hexagonal YLa (P-6m2, No. 187) was studied in DFT-PBE, where its theoretical band gap equals 0.0 eV. Experimentally, YLa (phase not stated) has a band gap of 0 eV (a metal, no gap).
Within HSE06@PBE, the (001) surface plane of scheelite-type WCaO₄ (11.5 Å film) is found to have a theoretical band gap of 5.8 eV.
triclinic La₈O₄Se₇S (P1, No. 1) was studied in hybrid DFT (HSE06), where its theoretical band gap equals 3.0 eV.
Within HSE06@PBE, the (110) surface plane of 3C-SiC (7.7 Å film, hydrogen-capped) is found to have a theoretical band gap of 3.0 eV. In the lab, bulk SiC (β, sphalerite, F-43m) shows a band gap of 2.3 eV (298 K).
Within LDA (VWN), a 2D slab of rhombohedral PbBrI (R3m, No. 160) (2 layers) is found to have a theoretical band gap of 2.4 eV.
The (11-20) surface plane of rhombohedral AlYO₃ (R-3c, No. 167) (8.0 Å film) was studied in DFT (r2SCAN), where its theoretical band gap equals 4.6 eV.
monoclinic SnSiGeC₃ (Cm, No. 8) was studied in PBE+SOC, where its theoretical band gap equals 1.0 eV.
The (10-10) surface plane of 6H-ZnS (7.8 Å film) was studied in PBE0@PBE, where its theoretical band gap equals 2.8 eV. When bulk ZnS (6H, P63mc) is measured, the band gap is 3.84 eV.
Within HSE06@PBE, the (11-20) surface of Li2BiNbO6 (R-3) (7.9 Å film) is found to have a theoretical band gap of 2.5 eV.
Within PBE+D3(BJ), a 2D slab of hexagonal InS (P6₃/mmc, No. 194) (1 layer) is found to have a theoretical band gap of 1.9 eV. Experimentally, bulk InS (Pnnm) has a band gap of 1.9 eV (single crystal, 300 K, optical measurements).
The (10-10) surface plane of wurtzite AlAs (6.9 Å film) was studied in HSE03, where its theoretical band gap equals 2.1 eV. In experiments on bulk AlAs (zinc blende, F-43m), the band gap is 2.1 eV (photoresponse of surface barrier contact).
The (110) surface plane of rock-salt AlN (8.6 Å film) was studied in DFT-PBE, where its theoretical band gap equals 1.0 eV. Experimentally, bulk AlN (P63mc) has a band gap of 6.1 eV (direct).
Within HSE06@PBE, the (100) surface plane of orthorhombic IrSbTe (Pca2₁, No. 29) (12.8 Å film) is found to have a theoretical band gap of 0.6 eV.
Within HSE06@PBE, the (100) surface plane of monoclinic Na₃HF₂ (C2/m, No. 12) (5.0 Å film) is found to have a theoretical band gap of 4.1 eV.
The (010) surface plane of monoclinic AlCrB₃ (Cm, No. 8) (5.9 Å film) was studied in DFT-PBEsol (remark: doubtful), where its theoretical band gap equals 0.0 eV.
Within PBE0+D3(BJ), a 2D slab of monoclinic ZrHfS₄ (P2/m, No. 10) (1 layer) is found to have a theoretical band gap of 2.6 eV.
The (010) surface plane of orthorhombic AlScN₂ (Pna2₁, No. 33) (3.4 Å film) was studied in hybrid DFT (HSE06), where its theoretical band gap equals 3.0 eV.
The (11-20) surface plane of rhombohedral HgCdTe₂ (R3m, No. 160) (9.2 Å film) was studied in hybrid DFT (HSE06), where its theoretical band gap equals 1.6 eV.
Within PBE+D3(BJ), a 2D slab of rhombohedral Ga₂SeS (R3m, No. 160) (2 layers) is found to have a theoretical band gap of 1.7 eV.
The (001) surface plane of orthorhombic Pd₃Ti₂ (Cmcm, No. 63) (9.1 Å film) was studied in DFT-PBE, where its theoretical band gap equals 0.0 eV.
The (11-20) surface of Al2O3 (R-3) (7.2 Å film) was studied in RPBE, where its theoretical band gap equals 3.7 eV. When bulk Al2O3 (α (sapphire), R-3c) is measured, the band gap is 8.8 eV.
Within PBE0@PBE, hexagonal GaBa₃N₃ (P6₃/m, No. 176) is found to have a theoretical band gap of 1.9 eV.
A 2D slab of rhombohedral Hg₃B₂O₆ (R-3c, No. 167) (1 layer) was studied in HSE06@PBE, where its theoretical band gap equals 5.1 eV.
Within AM05, the (110) surface plane of tetragonal BiLi (P4/mmm, No. 123) (14.1 Å film) is found to have a theoretical band gap of 0.0 eV. In the lab, bulk BiLi (α, L1_0, P4/mmm) shows a band gap of 0 eV (a metal, no gap).